First-principles data

r²SCAN+rVV10 gives monoclinic gallium sesquioxide a calculated maximum bandgap in the neighbourhood of the Fermi energy of 2.988 eV and a calculated energy gap between occupied and unoccupied states of 2.988 eV. Experimentally, Ga2O3 (C2/m) has a band gap of 4.8 eV.
HSE06 predicts that CdPbNa2Cl6 in R3, rhombohedral has a calculated maximum bandgap in the neighbourhood of the Fermi energy of 4.490 eV and a calculated energy gap between occupied and unoccupied states of 4.490 eV.
HSE06 predicts that manganese replacing tungsten (MnW) in WBa2O5 in Pnma, orthorhombic (1-in-4 replacement) (remark: doubtful) has a calculated maximum bandgap in the neighbourhood of the Fermi energy of 0.958 eV. In the lab, undoped WBa2O5 (Pnma) shows a band gap of 3.9 eV (powder, UV-vis diffuse reflectance).
mBJ gives GaRuF6 in R-3, rhombohedral (remark: doubtful) a calculated maximum bandgap in the neighbourhood of the Fermi energy of 3.210 eV.
HSE06 predicts that a sheet of Pt4S3Se5 has a calculated maximum bandgap in the neighbourhood of the Fermi energy of 2.103 eV and a calculated energy gap between occupied and unoccupied states of 2.103 eV.
HISS predicts that Mg2BeCd3Te6 in P3m1 has a calculated maximum bandgap in the neighbourhood of the Fermi energy of 2.379 eV and a calculated energy gap between occupied and unoccupied states of 2.379 eV.
B3PW91 predicts that cobalt replacing zirconium (CoZr) in Th3P4-type trizirconium tetranitride (1-in-12 replacement) (remark: doubtful) has a calculated maximum bandgap in the neighbourhood of the Fermi energy of 0.785 eV, a total spin moment per cell of 0.250 Bohr magnetons and a maximum spin magnetic moment on a single atom of 0.122 Bohr magnetons. Experimentally, undoped Zr3N4 (cubic Th3P4 type, I-43d) has a band gap of 1.6 eV (direct; spectroscopy combined with theory, soft X-ray spectroscopy).
LDA+U predicts that gallium replacing scandium (GaSc) in delafossite CuScO2 in R-3m, rhombohedral (1-in-7 replacement) has a calculated maximum bandgap in the neighbourhood of the Fermi energy of 2.227 eV and a calculated energy gap between occupied and unoccupied states of 2.227 eV. In experiments on undoped CuScO2 (3-layer polytype, R-3m), the optical gap is 3.88 eV (powder, UV-vis absorption spectra).
ωB97X predicts that the neutral zinc vacancy (VZn) (site 2 of 4) in Zn7MgO8 in C2, monoclinic (32 atoms/cell) (remark: doubtful: the moment doesn't fit the electron count, so bands are partly filled on this k-mesh) has a calculated maximum bandgap in the neighbourhood of the Fermi energy of 1.929 eV, a calculated energy gap between occupied and unoccupied states of 0.000 eV, a total spin moment per cell of 1.5 Bohr magnetons and a maximum spin magnetic moment on a single atom of 0.624 Bohr magnetons.
HSE06 gives arsenic replacing selenium (AsSe) (site 3 of 3) in Zn5Mg3S5Se3 in Pm, monoclinic (1-in-6 replacement) (remark: doubtful: a missing or small moment may come from starting with too little spin, or none) a calculated maximum bandgap in the neighbourhood of the Fermi energy of 2.144 eV, a total spin moment per cell of 0.000 Bohr magnetons and a maximum spin magnetic moment on a single atom of 0.000 Bohr magnetons.
r²SCAN50 predicts that a neutral B-on-S antisite (site 1 of 3) in Ag2SbBS4 in Pmn21 (32-atom cell) (remark: doubtful) has a calculated maximum bandgap in the neighbourhood of the Fermi energy of 2.869 eV.
HSE06+D3(BJ) gives Sn4PtS9Se in Cm a calculated maximum bandgap in the neighbourhood of the Fermi energy of 2.105 eV and a calculated energy gap between occupied and unoccupied states of 2.105 eV.
mTASK predicts that cubic CaSiO3 perovskite in Pm-3m has a calculated maximum bandgap in the neighbourhood of the Fermi energy of 6.735 eV and a calculated energy gap between occupied and unoccupied states of 6.735 eV.
DD-RSH-CAM gives rubidium replacing cesium (RbCs) (14-fold site) in CuCs5As2 in R-3m, rhombohedral (1-in-20 replacement) a calculated maximum bandgap in the neighbourhood of the Fermi energy of 1.629 eV and a calculated energy gap between occupied and unoccupied states of 1.629 eV.
DSH predicts that tellurium replacing sulfur (TeS) in AgCNS in C2/c, monoclinic (1-in-8 replacement) has a calculated maximum bandgap in the neighbourhood of the Fermi energy of 4.211 eV and a calculated energy gap between occupied and unoccupied states of 4.211 eV. In experiments on AgCNS (C2/c), the band gap is 3.4 eV (powder, nanostructure, diffuse reflectance).
HSE06 predicts that N substituting for O (5-fold site) in Ca6TiO8 in Fm-3m (12.5% N) (remark: doubtful: the cells may be in different spin or electronic states, so their differences needn't come from the stated change) has a calculated maximum bandgap in the neighbourhood of the Fermi energy of 1.740 eV and a calculated energy gap between occupied and unoccupied states of 1.712 eV.